DFT (PBEsol) gives ZnCd3O4 (space group Pmmm, orthorhombic) a V/N of 12.1 Å³ per atom.
DFT (PBEsol) predicts that CdS (space group P63mc, hexagonal) (at 1.5 GPa) has a V/N of 24.1 Å³ per atom. As measured, CdS (F-43m) at ambient pressure has a volume of 24.81 Å³/atom (diffraction).
PET-OMAD-S (machine-learned potential) predicts that Ga2BP3 (space group Cmc21, orthorhombic) (+1.5% uniaxial strain along [010]) has a V/N of 16.9 Å³ per atom.
HSEsol predicts that Hf2ZrC2 (space group R-3m) has a V/N of 14.9 Å³ per atom.
HSE06 hybrid DFT gives HfTi3Si2C6 (space group P3m1, trigonal) a V/N of 12.5 Å³ per atom.
DFT (PBEsol) predicts that YZnGa (space group P63mc, hexagonal) (at 4 GPa) has a V/N of 18.5 Å³ per atom.
DFT (PBEsol) gives rock-salt YS (space group Fm-3m) a V/N of 20.3 Å³ per atom. Experiment gives YS (Fm-3m) a volume of 20.65 Å³/atom (diffraction).
PET-MAD-S 1.6 (machine-learned potential) gives Cu2In4BiSbTe4 (space group C222, orthorhombic) a V/N of 32.3 Å³ per atom.
HISS predicts that Sr2NbO4 (space group I4/mmm, tetragonal) (at 10 GPa) has a V/N of 13.5 Å³ per atom.
MS1 predicts that wurtzite CdTe (space group P63mc) (-0.75% biaxial strain in the (11-20) plane) has a V/N of 34.8 Å³ per atom. Measurements on unstrained CdTe (F-43m) find a volume of 34.01 Å³/atom (diffraction).
PET-OMat-S (machine-learned potential) predicts that CuBS2 (space group I-42d) (-1% uniaxial strain along [110]) has a V/N of 14.1 Å³ per atom.
PET-OMat-S (machine-learned potential) gives Mo4Pt3Cu (space group Cmm2, orthorhombic) a V/N of 15.0 Å³ per atom.
MACE-MPA-0 (machine-learned potential) gives HfPtSi (space group P-62m, hexagonal) a V/N of 16.2 Å³ per atom. In the lab, HfPtSi (Pnma) shows a volume of 15.91 Å³/atom (diffraction).
HSE06 hybrid DFT predicts that SiB6 (space group Pm-3m) has a V/N of 9.9 Å³ per atom. When it is measured, the volume is 10.06 Å³/atom (diffraction).
r2SCAN meta-GGA gives Mg7CdO8 (space group Cmmm, orthorhombic) a V/N of 9.8 Å³ per atom.
PBE0-1/3+SOC predicts that BaRa2PbF8 (space group P4/mmm, tetragonal) has a V/N of 20.0 Å³ per atom.
DFT-LDA predicts that TaIrSn (space group F-43m) has a V/N of 19.3 Å³ per atom.
DFT (PBEsol) gives Ge4SSeTe2 (space group R3m) (-0.5% biaxial strain in the (0001) plane) a V/N of 23.2 Å³ per atom.
HSE06 hybrid DFT gives Ba10CaLa (space group I4/mmm, tetragonal) (+2% biaxial strain in the (100) plane) a V/N of 64.1 Å³ per atom.
DFT (PBEsol) gives Y2Si (space group R-3m, rhombohedral) a V/N of 28.6 Å³ per atom.
PET-OMat-S (machine-learned potential) predicts that Al2NP (space group R3m, rhombohedral) has a V/N of 15.2 Å³ per atom.
PET-OMAD-S (machine-learned potential) predicts that Na2CdGeTe2Se2 (space group C2, monoclinic) has a V/N of 27.7 Å³ per atom.
HISS predicts that Ti3Ni2Ga (space group P4/mmm, tetragonal) has a V/N of 14.1 Å³ per atom.
DFT (PBEsol) predicts that CGe5 (space group P3m1, trigonal) has a V/N of 19.1 Å³ per atom.